Simulation summary

- K4Mg3BeTe4Cl4 in P1, #1: DFT (r2SCAN) calculated smallest direct band-gap energy Eg,dir 3.57 eV, calculated band-gap energy (incl. SOC) 3.34 eV
- GeO2 in I4/m, #87: hybrid DFT (HSE06) calculated smallest direct band-gap energy Eg,dir 4.38 eV; vs experiment: GeO2 (rutile, P42/mnm): band gap 4.68 eV (10 K, optical absorption)
- barium tantalum oxide (Ba4Ta6O19) in I23, #197: hybrid DFT (HSE06) calculated smallest direct band-gap energy Eg,dir 3.40 eV
- ilmenite CdSnO3 in R-3: hybrid DFT (HSE06) calculated smallest direct band-gap energy Eg,dir 2.87 eV, calculated band-gap energy (incl. SOC) 2.79 eV; vs experiment: band gap 3.07 eV (ilmenite)
- Ba4As2Se in Pbam: hybrid DFT (HSE06) calculated smallest direct band-gap energy Eg,dir 0.69 eV, calculated band-gap energy (incl. SOC) 0.63 eV
- lanthanum silver oxide (La3AgO6) in P2/m, #10: hybrid DFT (HSE06) calculated smallest direct band-gap energy Eg,dir 2.61 eV, calculated band-gap energy (incl. SOC) 2.47 eV
- (VO)2(SeO3)3 in P21/c, #14: hybrid DFT (HSE06) calculated smallest direct band-gap energy Eg,dir 3.35 eV, calculated band-gap energy (incl. SOC) 3.33 eV
- potassium scandium telluride (KSc21Te32) in P2/m, #10: hybrid DFT (HSE06) calculated smallest direct band-gap energy Eg,dir 0.72 eV
- LaReO4(CO3) in Iba2, #45: hybrid DFT (HSE06) calculated smallest direct band-gap energy Eg,dir 4.78 eV
- platinum nitride (PtN2) in Pa-3, #205: hybrid DFT (HSE06) calculated smallest direct band-gap energy Eg,dir 2.74 eV, calculated band-gap energy (incl. SOC) 2.44 eV
- barium yttrium copper selenide (BaYCuSe3) in Cmcm, #63: hybrid DFT (HSE06) calculated smallest direct band-gap energy Eg,dir 2.10 eV
- TlLaO3 in P3m1: hybrid DFT (HSE06) calculated smallest direct band-gap energy Eg,dir 1.74 eV
- Mg2S2Cl3 in C2, #5: hybrid DFT (HSE06) calculated smallest direct band-gap energy Eg,dir 3.15 eV
- Cu2CdSnSeS3 in Cm, #8: hybrid DFT (HSE06) calculated smallest direct band-gap energy Eg,dir 0.97 eV, calculated band-gap energy (incl. SOC) 0.95 eV
- silver tantalum telluride (Ag3TaTe4) in P-43m, #215: SCAN calculated smallest direct band-gap energy Eg,dir 1.76 eV
- MgGa2GeN4 in I-42m, #121: hybrid DFT (HSE06) calculated smallest direct band-gap energy Eg,dir 3.43 eV
- ZnBe3Te4 in P-43m: hybrid DFT (HSE06) calculated smallest direct band-gap energy Eg,dir 2.71 eV, calculated band-gap energy (incl. SOC) 2.40 eV
- lead niobium oxide (Pb3Nb4O13) in R3m, #160: DFT (r2SCAN) calculated smallest direct band-gap energy Eg,dir 3.20 eV
- strontium oxide (SrO) in P63/mmc, #194: hybrid DFT (HSE06) calculated smallest direct band-gap energy Eg,dir 4.00 eV; vs experiment: SrO (phase not stated): smallest direct gap 5.79 eV (2 K, at X)
- orthorhombic KSCN: hybrid DFT (HSE06) calculated smallest direct band-gap energy Eg,dir 5.34 eV
- Ho3PON4 in I4/mcm: hybrid DFT (HSE06) (remark: 4f levels left out) calculated smallest direct band-gap energy Eg,dir 3.01 eV
- potassium lead oxide (K2Pb2O3) in I213, #199: hybrid DFT (HSE06) calculated smallest direct band-gap energy Eg,dir 2.39 eV
- InGeF7 in P-1, #2: DFT (r2SCAN) calculated smallest direct band-gap energy Eg,dir 4.18 eV
- cesium gallium selenide (Cs3GaSe3) in C2/m, #12: r2SCANh calculated smallest direct band-gap energy Eg,dir 3.17 eV, calculated band-gap energy (incl. SOC) 3.13 eV, density 4.22 g/cm^3, formation energy ΔEcp relative to the most competing phases -16 meV per atom